Computed values

Bi1 F1 Te1 in P63mc, +2% biaxial strain in the (0001) plane, other dimensions held by PBE0-1/3+SOC -> calculated smallest direct gap 2.283 eV, energy relative to the unstrained cell 6.225 meV/atom, mean in-plane stress, positive in tension 1.661 GPa
Sr2Cu2In in Immm by DFT-PBEsol -> density of states within about 0.2 eV of the Fermi level 0.565 states/eV per atom, shear modulus (Hill average) 20.98 GPa, Young's modulus (Hill average) 54.20 GPa, Poisson's ratio (Hill average) 0.292, longitudinal speed of sound in a polycrystal 3.556 km/s, transverse speed of sound in a polycrystal 1.928 km/s
Cs1 F6 Na1 Zr1 in P312 by DFT-PBEsol (remark: without LO-TO splitting) -> highest zone-center phonon frequency 562 cm⁻¹
Ba1 I1 Se1 in Immm by DFT-r2SCAN -> volume 42 Å³ per atom
Cd2 Hg2 Mg1 Se5 in I-4m2, -3.6% uniaxial strain along [110] by DFT-HSE06 -> lowest optical phonon at the zone centre (negative if imaginary) 21.56 cm⁻¹
Al1 In2 N3 in P3m1, at 5 GPa by DFT-r2SCAN (remark: without LO-TO splitting) -> highest zone-center phonon frequency 785 cm⁻¹
CuInAl3GaO8 in R3m by MACE-MPA-0 (machine-learned potential) -> transverse speed of sound in a polycrystal 3.614 km/s, elastic Debye temperature 550.6 K
Ga2 Ir1 Sc1 in Cmcm by HISS -> volume 17 Å³ per atom
Cu1 In1 Ni2 in P4/mmm by SCAN -> formation energy 0.0 eV per atom
Ba3 S1 Se2 in Immm by GW (G0W0@r²SCAN) -> calculated smallest direct gap 3.579 eV
In2GaAl3Sb6 in P-4m2 by PET-OMAD-S+D3(BJ) (machine-learned potential) -> volume 30 Å³ per atom
Ba4SrAu2S8 in I4/mmm by DFT (LDA) -> volume 25 Å³ per atom
Ag1 Au1 Te1 Y2 in P-6m2, at 3 GPa by DFT-HSE06 -> calculated band gap 0.0 eV
Au1 Pt1 Rh1 Ti1 in Pmmm by PET-OMAD-S (machine-learned potential) -> bulk modulus 222 GPa
Ag1 Cu1 Ga3 La1 in P-6m2 by DFT-HSE06 -> calculated band gap 0.0 eV
10H-ZnS in P63mc, -2.4% biaxial strain in the (0001) plane by r²SCAN+D3(BJ)-ATM (remark: without LO-TO splitting) -> highest zone-center phonon frequency 359 cm⁻¹ [observed: unstrained ZnS (F-43m): highest zone-centre phonon 277 cm⁻¹ (Raman scattering at room temperature)]